Calculated properties

BeZnCd4Te6 (space group #8)
functional: GW (G0W0 from r2SCAN)
calculated minimum vertical band gap: 2.184 eV

InCdGaF6 (space group #149), +3.6% biaxial strain in the (0001) plane
functional: HSE06
calculated minimum vertical band gap: 3.730 eV

Sr5MgS6 (space group #12), -1.2% uniaxial strain along [010]
functional: OFR2
calculated minimum vertical band gap: 3.125 eV

B1 GaN, +4.5% biaxial strain in the (110) plane, other dimensions held
functional: HISS
calculated minimum vertical band gap: 3.960 eV
strain energy: 71.81 meV per atom
half-trace of the in-plane stress tensor (compression negative): 25.36 GPa
lab value: unstrained GaN (hexagonal, P63mc): band gap 3.44 eV (298 K)

Ba2MgN6C6O6 (space group R-3)
functional: LAK
calculated minimum vertical band gap: 4.899 eV

K2PtF6 (space group #225)
functional: WC
calculated minimum vertical band gap: 2.778 eV

K3InBr4 (space group #139), +2.4% biaxial strain in the (001) plane
functional: GW (G0W0 from PBEsol)
calculated minimum vertical band gap: 4.041 eV

Cu2ZnGeTe4 (space group #82), -1.5% biaxial strain in the (001) plane, other dimensions held
functional: HSE06
calculated minimum vertical band gap: 0.920 eV
strain energy: 4.523 meV per atom
half-trace of the in-plane stress tensor (compression negative): -1.813 GPa

Ag2B2TeS2Se (space group #5)
functional: PBEsol
calculated minimum vertical band gap: 1.362 eV

Ba2OTe (space group #129)
functional: WC
calculated minimum vertical band gap: 1.759 eV
lab value: optical gap 3.0 eV (approximate value)

LaScO3 (space group #74)
functional: DD-RSH-CAM
calculated minimum vertical band gap: 6.713 eV
lab value: LaScO3 (Pnma): band gap 6.0 eV (onset of optical conductivity)

CuNbO3 (space group #12), +1% biaxial strain in the (001) plane
functional: GW (G0W0 from r2SCAN)
calculated minimum vertical band gap: 2.379 eV
lab value: unstrained CuNbO3 (C2/m): smallest direct gap 2.09 eV (powder, diffuse reflectance)

ordered Mg0.25Hg0.75S (space group #121)
functional: DD-PBE0
calculated minimum vertical band gap: 1.271 eV

LiZnBiF6 (space group #143)
functional: r2SCAN+D3(BJ)+SOC
calculated minimum vertical band gap: 4.768 eV

Bi2ZrO5 (space group #36)
functional: r2SCAN
calculated minimum vertical band gap: 3.197 eV

NaHS (space group I4/m), -2.4% biaxial strain in the (001) plane
functional: PBEsol
calculated minimum vertical band gap: 2.805 eV

GaAsO3 (space group #160)
functional: r2SCAN
calculated minimum vertical band gap: 4.103 eV

Li2InGaSe4 (space group #82), at 3 GPa
functional: SCAN+rVV10
calculated minimum vertical band gap: 2.511 eV

ScNaS2 (space group #166)
functional: LDA
calculated minimum vertical band gap: 1.220 eV

K4AuBr2Cl (space group #10)
functional: optB88-vdW
calculated minimum vertical band gap: 3.360 eV

YHBrI (space group #160)
functional: HSE06+D3(BJ)
calculated minimum vertical band gap: 4.228 eV
hole conductivity effective mass (directional harmonic mean): 0.870 m_e
G_H: 20.94 GPa
E_VRH: 51.76 GPa
elastic modulus C11: 101.9 GPa
elastic modulus C12: 22.16 GPa

K3Cu3P2 (space group #166)
functional: GAM
calculated minimum vertical band gap: 1.582 eV

LiPbCl3 (space group #6)
functional: HSE06
calculated minimum vertical band gap: 4.903 eV

ScZnAlO4 (space group #160)
functional: PBEsol+U
calculated minimum vertical band gap: 3.533 eV